First-principles data

compound; space group; case; experimental value; functional; calculated energy gap [eV]
RbAu3O2; P-3m1; -; -; DFT (PBE); 1.8
Sr3LaTaAl3O12; Amm2; -; -; DFT (r2SCAN); 0.0
carbon; Fmmm; strained +1.5% in shear between [010] and [001]; unstrained C (diamond II, Fd-3m): band gap = 5.47 eV; HSEsol; 0.0
Ba2SiN2Cl2; C2/m; at the lattice parameters of Sr2SiN2Cl2; -; DFT-LDA; 3.0
Ni4MgGe; P-6m2; -; -; vdW-DF; 0.0
LaZrNO2; Pmma; -; LaZrNO2 (Pnma): band gap = 2.8 eV; HSE06@PBE; 2.5
BaZrTe3; P6_3/mmc; -; -; TPSS; 0.0
24R-SiC; R3m; -0.75% uniaxial strain along [11-20]; unstrained SiC (24R, R3m): band gap = 2.73 eV; GFN1-xTB (tight binding); 2.1
tetragonal LaOBiS2; -; -; band gap = 1.0 eV (tetragonal layered, CeOBiS2 type, powder, diffuse reflectance); PBE+D3(BJ)-ATM; 0.9
W2IrAg; Pmm2; under 6 GPa; -; DFT (PBEsol); 0.0
Rb2Pd3Se4; Fddd; -; -; vdW-DF-C09; 0.9
PtPdSi; I-4m2; -; -; optB88-vdW; 0.0